Formula  Symmetry  System  Functional  Remark  Result  experiment
tetragonal lanthanum vanadate  -  Ta$_\text{La}$ center, 1 out of 6  HSE06 hybrid DFT  doubtful  theoretical width of the largest electronic gap close to E$_{F}$ 2.327 eV  LaVO4 (P21/c): optical gap 3.4 eV (roughly, from a Tauc plot that assumes an indirect gap, at room temperature, by diffuse reflectance, on a polycrystal)
orthorhombic CdF$_{7}$TlZr  Cmcm  Zn$_\text{Cd}$ center, 1 out of 4  DD-RSH-CAM  -  theoretical width of the largest electronic gap close to E$_{F}$ 8.401 eV; theoretical gap between the highest occupied and lowest unoccupied levels 8.401 eV  -
rhombohedral Ag$_{3}$KNa$_{2}$P$_{2}$  R-3m  Ni$_\text{Ag}$ center, 1 out of 12  DD-RSH-CAM  -  theoretical width of the largest electronic gap close to E$_{F}$ 1.204 eV; theoretical gap between the highest occupied and lowest unoccupied levels 1.204 eV; total magnetic moment per cell 1 Bohr magnetons; maximum spin magnetic moment on a single atom 1.027 Bohr magnetons  -
rhombohedral Ba$_{2}$BiO$_{6}$Ta  -  Sb$_\text{Bi}$ center, 1 out of 4  B3PW91  -  theoretical width of the largest electronic gap close to E$_{F}$ 3.830 eV; theoretical gap between the highest occupied and lowest unoccupied levels 3.830 eV  Ba2BiO6Ta (R-3): band gap 3.2 eV (film, 40 nm, optical absorption)